- tetragonal CaSbSe$_2$F (No. 129): r2SCAN+D3(BJ) enthalpy of formation -1.88 eV/atom
- hexagonal BaFe$_4$O$_7$ (No. 176): DFT-PBEsol (remark: not the ground state; doubtful) V/N 12.1 Å³/atom; vs expt.: volume 13.27 Å³/atom (diffraction)
- rhombohedral Rb$_2$KAg$_3$Sb$_2$ (No. 166): DFT-PBEsol elastic Debye temperature θ$_D$ 129.9 K
- orthorhombic Fe$_2$PtNi$_5$ (No. 65): DFT (LDA) near-Fermi-level density of states (DOS, window half-width ≈ 0.2 eV) 0.883 states/eV per atom, degree of spin polarisation around E$_F$ -60.44 %, highest spin moment of any atom 2.803 μ_B
- tetragonal ordered Ca$_3$Sn$_{0.5}$Si$_{0.5}$O (No. 123), (110) biaxial strain, ε = +1.2%: SevenNet-l3i5 (machine-learned potential) V/N 22.2 Å³/atom
- rhombohedral ordered Ga$_{0.375}$Al$_{0.625}$P$_{0.875}$As$_{0.125}$ (No. 160), (0001) biaxial strain, ε = -0.75%: DFT-r2SCAN calculated direct band gap 2.252 eV
- trigonal Zr$_3$S$_2$Se$_2$Te$_2$ (No. 164): LAK near-Fermi-level density of states (DOS, window half-width ≈ 0.2 eV) 0.117 states/eV per atom
- orthorhombic V$_2$CoGa (No. 40): MACE-MPA-0 (machine-learned potential) wavenumber of the lowest-lying optical phonon at the Brillouin zone centre (negative if imaginary) 95.92 1/cm
- α-nitrogen (No. 205), at 1.5 gigapascals: HSE12 (remark: doubtful: the result may owe much to the strain of another method's geometry) calculated band gap 9.84 eV; vs expt.: N2 (Pa-3): optical gap 8.5 eV (film, 6 K, VUV absorption)
- orthorhombic Sc$_3$YGaN$_5$ (No. 44): rSCAN (remark: doubtful) effective mass of electrons 0.30 m_e
- monoclinic CoCr$_2$Se$_4$ (No. 12): DFT-HSE06 near-Fermi-level density of states (DOS, window half-width ≈ 0.2 eV) 0.203 states/eV per atom, degree of spin polarisation around E$_F$ 87.83 %, highest spin moment of any atom 3.136 μ_B
- tetragonal PdAgSb$_4$ (No. 123): DFT-r2SCAN V/N 25.3 Å³/atom
- CoCl2, sheet: DFT (LDA) highest spin moment of any atom 2.408 μ_B
- Zr2MnIr2CuAl2 (Fmm2): DFT-r2SCAN maximum first-shell bond length around iridium 3.174 Å
- monoclinic C$_6$Br$_3$F$_3$ (No. 15): rev-vdW-DF2 effective mass of electrons 0.68 m_e
- CaMg3La2Ir4 (C222): DFT-PBEsol calculated band gap 0.00 eV
- hexagonal CeLi$_2$Zn$_3$ (No. 191): DFT-r2SCAN near-Fermi-level density of states (DOS, window half-width ≈ 0.2 eV) 1.848 states/eV per atom, degree of spin polarisation around E$_F$ 68.36 %, highest spin moment of any atom 0.793 μ_B
- rhombohedral MgZn$_6$Te$_7$ (No. 160), (11$\bar{2}$0) biaxial strain, ε = +0.75%: DFT-PBEsol V/N 28.9 Å³/atom
- orthorhombic Fe$_3$Ir$_{13}$ (No. 38): DFT-PBEsol (remark: without LO-TO splitting) top zone-centre optical mode 227 1/cm
- triclinic C$_7$H$_7$ClO$_4$ (No. 2): HSE06+D3 cell length a 3.773 Å, b 8.079 Å, c-axis lattice parameter 13.02 Å, mass density 1.620 g/cm³, average distance from each atom to its closest neighbor 1.146 Å, minimum first-shell coordination distance d$_{min}$ of Cl 1.720 Å; vs expt.: a = 3.729, b = 8.243, c = 13.056 Å (single crystal, 120 K, single-crystal diffraction, on the paper's own axes)
- rhombohedral Ba$_3$W$_2$O$_9$ (No. 166), at 6 gigapascals: DFT-HSE06 V/N 13.5 Å³/atom; vs expt.: Ba3W2O9 (R-3c) at ambient pressure: volume 14.80 Å³/atom (diffraction)
- rhombohedral SrAl$_2$ZrO$_6$ (No. 155): mBJ (remark: doubtful) hole effective mass (harmonic mean over directions) 1.767 m_e
- hexagonal W$_3$N (No. 182), at 12 gigapascals: DFT-r2SCAN near-Fermi-level density of states (DOS, window half-width ≈ 0.2 eV) 0.472 states/eV per atom
- tetragonal Cu$_3$FeS$_4$ (No. 121): optB88-vdW+SOC near-Fermi-level density of states (DOS, window half-width ≈ 0.2 eV) 0.606 states/eV per atom, highest spin moment of any atom 2.259 μ_B, highest atom-resolved orbital moment m$_L$ in absolute value 0.037 μ_B